Calculated properties

| Formula | Symmetry | System | Theory | Remark | Result | measured |
|---|---|---|---|---|---|---|
| Co9 Nb1 Ta1 Ti1 | No. 38 | under uniaxial strain of -4.5% in the [001] direction | DFT-PBE | - | mean atomic volume 11.6 Å^3/atom | - |
| Mo1 O3 S6 W2 | No. 65 | at a pressure of 1 GPa | DFT-PBEsol | - | calculated electronic band gap 0.00 eV | - |
| pyrochlore La2Ti2O7 | Fd-3m | +2% biaxial strain in the (001) plane | PET-OMAD-S (machine-learned potential) | - | ΔE vs. the undeformed cell 6.410 meV/atom; half-trace of the in-plane stress tensor (compression negative) 3.167 GPa | - |
| Cd2Hg2S2TeSe | Pm | +2.4% uniaxial strain along [001], other dimensions held | DFT-PBE | - | average nearest-neighbor distance ⟨d_NN⟩ 2.659 Å; d_min(Se–first shell) 2.705 Å; first-shell Se bond distance (max.) 2.769 Å | - |
| Ruddlesden–Popper Li2La2Ti3O10 | - | -0.75% (110) biaxial strain | DFT-PBEsol | - | m_h* (harmonic average over directions) 1.427 m_0; ΔE vs. the undeformed cell 1.156 meV/atom; half-trace of the in-plane stress tensor (compression negative) -1.847 GPa | - |
| L12 TiPt3 | No. 221 | - | DFT (LDA) | doubtful: the average over energy may be far from the value at the Fermi level itself, and can even change the other way | DOS within ~0.2 eV of E_F 0.423 states/eV per atom | - |
| Al1 Fe2 V1 | No. 225 | under uniaxial strain of -1.5% in the [001] direction | DFT-PBEsol | doubtful | DOS within ~0.2 eV of E_F 0.098 states/eV per atom | - |
| anatase-type stannic oxide | - | - | PET-MAD-S 1.6+D3(BJ) (machine-learned potential) | - | mean atomic volume 13.6 Å^3/atom | SnO2 (P42/mnm): volume 11.92 Å³/atom (diffraction) |
| TiSi2C3 | P3m1 | -1.5% biaxial strain in the (0001) plane | PBE0 | - | calculated E_g^dir 2.665 eV | - |
| Hf7 V1 | No. 187 | using the Ti7V cell parameters | BLYP | - | DOS within ~0.2 eV of E_F 0.889 states/eV per atom; electron spin polarization in an energy window around E_F 10.52 %; largest local magnetic moment (spin contribution) 0.819 Bohr magnetons | - |
| Ge1 Li8 O6 | No. 185 | - | DFT (LDA) | - | formation energy from the elements -2.19 eV per atom | - |
| Hf1 Se8 V3 | No. 1 | - | MACE-MPA-0 (machine-learned potential) | without LO-TO splitting | ω_max(Γ) 217 cm^-1 | - |
| Zn6SSe3Te2 | P3m1 | - | GLLB-SC | - | m_h* (harmonic average over directions) 0.267 m_0 | - |
| SnSiS2Se2 | - | sheet | DFT-HSE06 | doubtful | IP 6.55 eV | - |
| CdZnTe2 | P3m1 | - | PBE0 | - | calculated electronic band gap 2.12 eV | - |
| Ta2Mo2GeSi7 | P4mm | - | PET-MAD-S 1.6 (machine-learned potential) | - | mean atomic volume 13.9 Å^3/atom | - |